Simulation summary

With DFT-PBE, we obtain for Hf2ZrGeO8 in Amm2 a mean atomic volume of 11.2 A^3/atom.
With MACE-MPA-0 (machine-learned potential), we obtain for yttrium tantalate (YTaO₄) in No. 4 a polycrystalline shear modulus in the Voigt-Reuss-Hill approximation of 76.65 GPa, a Hill-averaged Young's modulus of 197.8 GPa, a νH of 0.290, a polycrystalline longitudinal sound velocity of 5.878 km/s, a shear sound speed (polycrystalline) of 3.194 km/s and a Debye temperature from elastic constants of 459.6 K. When YTaO4 (P2/c) is measured, the Young's modulus is 182 GPa (film, nanoindentation).
Calculations on FeCoZnSi in No. 216 (6 GPa) with BLYP yield a mean atomic volume of 12.2 A^3/atom.
Calculations on Zn2SeTe in R3m with DFT-r2SCAN yield a lattice parameter a of 4.171 angstrom, a c of 20.41 angstrom, a crystallographic density Dx of 5.465 g cm⁻³ and an avg. NN distance rNN of 2.504 angstrom.
Calculations on KBiHf2O6 in Pmm2 with PET-OMat-S (machine-learned potential) yield a frequency of the lowest Γ-point optical mode (negative values denote imaginary frequencies) of -37.70 cm^-1.
With SCAN, we obtain for TiMoSi2 in Pmmm a DOS within ~0.2 eV of EF of 0.437 states/eV per atom and an average Fermi velocity of 5.625 10⁵ m/s.
With HSE06@PBE, we obtain for GaAlAs2 in Pmn21 a computed energy band gap of 1.75 eV.
Calculations on magnesium metastannate (MgSnO₃) in No. 160 (biaxial ε∥ = -1%, (0001) plane) with rev-vdW-DF2 yield a mean atomic volume of 13.8 A^3/atom.